Computed values

At the HSE06 level, Ba2GaAgO4 in P4/mmm (on the lattice of Ba2ScAgO4) shows a calculated energy band gap of 2.2 eV.
According to HSE12s, C₁₆H₄Cl₄N₄ in P1̄ has a calculated energy band gap of 2.3 eV.
At the rVV10 level, C10H12N2 in P21/c (at 0.5 GPa) shows a calculated energy band gap of 3.8 eV.
According to DD-r²SCANH, C₂₂H₁₈O₂ in P1̄ has a calculated energy band gap of 4.5 eV.
At the TM level, Ni₁₂Ag₃Sn in P4/mmm shows a calculated energy band gap of 0.0 eV.
At the PBEsol level, EuCoZn₃ in Pm3̄m shows a calculated energy band gap of 0.0 eV.
According to mBJ, CaSnS₂ in Imma has a calculated energy band gap of 0.4 eV.
At the HSE06+D3 level, C10H6Cl2N2S2 in P-1 (at 3 GPa) shows a calculated energy band gap of 3.1 eV.
According to HSE06, Nb₆AlGa in Pm3̄ has a calculated energy band gap of 0.0 eV.
At the HSE06 level, ScPd2Ga4 in R-3m (+2% uniaxial strain along [11-20]) shows a calculated energy band gap of 0.0 eV.
At the r²SCAN level, HfTiPt₂Cu₂In₂ in I4̄ shows a calculated energy band gap of 0.0 eV.
At the PBEsol+D3(BJ) level, Bi₂TeO₆ in Cmce shows a calculated energy band gap of 1.5 eV.
At the HSE03 level, CuAl₂S₃I in Cm shows a calculated energy band gap of 2.6 eV.
At the HSE06 level, CaFeOS in Cmc21 (on the lattice of CaCoOS) shows a calculated energy band gap of 2.5 eV. In experiments on unstrained CaFeOS (polar hexagonal layered, CaZnOS type, P63mc), the band gap is 1.43 eV (powder, diffuse reflectance UV-visible spectroscopy).
At the HSE06 level, TaHf₇N₄ in P3m1 (-0.8% equibiaxial strain in (0001)) shows a calculated energy band gap of 0.0 eV.
At the r²SCAN level, TaNb₆Co₆ in R3̄m (-1.5% equibiaxial strain in (101̄0)) shows a calculated energy band gap of 0.0 eV.
At the HSE06 level, Pd₂Cd in C2/m (at the lattice parameters of Pd₂In) shows a calculated energy band gap of 0.0 eV.
At the OFR2 level, orthorhombic TaNi₃ shows a calculated energy band gap of 0.0 eV.
At the PBEsol+SOC level, MoS₂ in P4₂/mnm shows a calculated energy band gap of 0.0 eV.
At the r²SCAN level, Na₂SiS₃ in Cmc2₁ shows a calculated energy band gap of 3.5 eV.
At the LDA level, GeH₂ClI in Pna2₁ shows a calculated energy band gap of 3.5 eV.
At the mTASK level, InO in P4₁2₁2 shows a calculated energy band gap of 3.9 eV.
At the evGW0@PBEsol level, Ga₂BPAs₂ in Imm2 shows a calculated energy band gap of 1.0 eV.
According to r²SCAN, Cu₃SbTe₄ in Fmm2 (I4̄2m ordered phase) has a calculated energy band gap of 0.0 eV.
At the HSE06 level, Nb₂Co₄Pt₃ in P3̄m1 shows a calculated energy band gap of 0.0 eV.
At the r²SCAN level, ScV2In4 in I4/mmm (at 8 GPa) shows a calculated energy band gap of 0.0 eV.
According to HISS, Ti5Mo4 in P-3m1 has a calculated energy band gap of 0.0 eV.
At the SCAN0 level, Cs₂BaSrTe₂F₂ in P4mm (pressurized to 6 GPa) shows a calculated energy band gap of 2.6 eV.
According to B1WC, AgAuGeO₂ in C2/c (at the lattice parameters of AgAuSnO₂) has a calculated energy band gap of 2.2 eV.
According to HSE06, La₂NiAlO₆ in R3̄ (ferromagnetic) has a calculated energy band gap of 0.0 eV.
At the HSE06@PBE level, Hg₂SO₄ in P2/c (uniaxial strain ε = -2.4% along [010]) shows a calculated energy band gap of 3.0 eV.
According to HSE06, Al4CO4 in Cmc21 (+1% uniaxial strain along [100]) has a calculated energy band gap of 5.2 eV.